Simulation summary

Task: estimate the r2SCAN result for Li4CdO3 in R-3m.
Answer: atomic volume 9.3 Å³/atom

Task: estimate the RPBE result for the Fe8Zn(110) surface in I4/mmm.
Answer: RPBE adsorption energy of O -0.678 eV

Q: What does r2SCAN, against HSE06's band edges give for tin substituting for selenium in Ag2HgSiSeS3 in Cm?
A: The donor CTL below the CB minimum is 0.83 eV and the ionization energy of the deepest defect level, measured from the nearer band edge is 0.51 eV.

Task: estimate the r2SCAN+rVV10 result for KCuTe in P4/nmm.
Answer: ρ_calc 4.82 g/cc, signed distance to the hull of all other phases (positive above) 71 meV/atom and atomisation energy per atom 3.14 eV/atom

Q: What does r2SCAN with spin-orbit coupling give for CaPb3Te4 in Pm-3m (temperature: 300, doping: 20)?
A: The n-type conductivity mass at room temperature and a doping level of 10²⁰ cm⁻³ is 0.17 m₀, the maximum n-type power factor at room temperature (τ = 10 fs) is 2.8 μW/(cm K²), the best-axis power factor S²σ at optimal electron doping at room temperature for a relaxation time of 10 fs is 2.8 μW/(cm K²), the hole m*_cond at p = 10²⁰ cm⁻³ and 300 K is 0.30 m₀, the p-type PF_max (300 K, τ = 10 fs) is 36.5 μW/(cm K²) and the peak thermoelectric power factor (PF) for holes along the most favourable axis at room temperature with a constant relaxation time of 10 fs is 36.5 μW/(cm K²).

Q: What does r2SCAN give for the In2SeS2(10-11) surface in P61?
A: The specific surface energy is 0.39 J m⁻².

Q: What does r2SCAN+rVV10 give for a neutral vacant barium site in Ba2SnTe3 in C2/c (at the Ba-rich extreme)?
A: The formation enthalpy is 5.77 eV.

Q: What does an optimally tuned hybrid (PBE-based) give for Ag2AlBS4 in I-4?
A: The tuned short-range Fock exchange fraction α is 29.2 % and the Wannier spread Ω of the orbital used for tuning is 2.16 Å².

Task: estimate the LDA result for La4CoIn in C2/m.
Answer: bulk modulus 46 GPa

Q: What does RPBE give for the CrB-type ThCo(010) surface?
A: The RPBE adsorption energy of O is -1.86 eV, the RPBE adsorption energy of C is 2.41 eV and the difference in energy of adsorption (C minus O) at the GGA-RPBE level is 4.274 eV.

Task: estimate the r2SCAN+rVV10 result for KAgSn in Pnma.
Answer: E_f -0.13 eV/atom

Q: What does r2SCAN give for the Ho2Nb3Si4(010) surface in Pnma (remark: on (010), next to Ho, Nb and Si)?
A: The kinetic barrier to dissociative adsorption of N2 gas with the r2SCAN meta-GGA is 0.09 eV, the ΔE‡_diss(N2*, r²SCAN) is 1.13 eV, the r2SCAN TS energy for N2 dissociation relative to the gas-phase molecule and clean surface is 0.094 eV and the DFT-r2SCAN energy of side-by-side N2 dissociation products is -1.67 eV.

Q: What does HSE06, as a correction to r2SCAN+rVV10 give for the ordered Ga0.875Al0.125As(110) surface in F-43m?
A: The HSE06 depth of the valence band maximum below the vacuum level is 5.34 eV and the HSE06 electron affinity of the most stable surface is 3.62 eV.

Experimentally, Cu3SbS3 (P21/c) has a formation enthalpy of -189.3 kJ/mol (powder, 298 K, EMF with solid electrolyte).
Q: What does r2SCAN+rVV10 give for gamma-Cu3SbS3?
A: The E_f is -0.27 eV/atom.

Task: estimate the r2SCAN+rVV10 result for LaRuSi in P4/nmm.
Answer: shear modulus of elasticity 41 GPa and Young's modulus E 105 GPa

Task: estimate the r2SCAN+rVV10 result for the Ba2Ga3Ge(111) surface in Fmmm.
Answer: vacuum work function 3.09 eV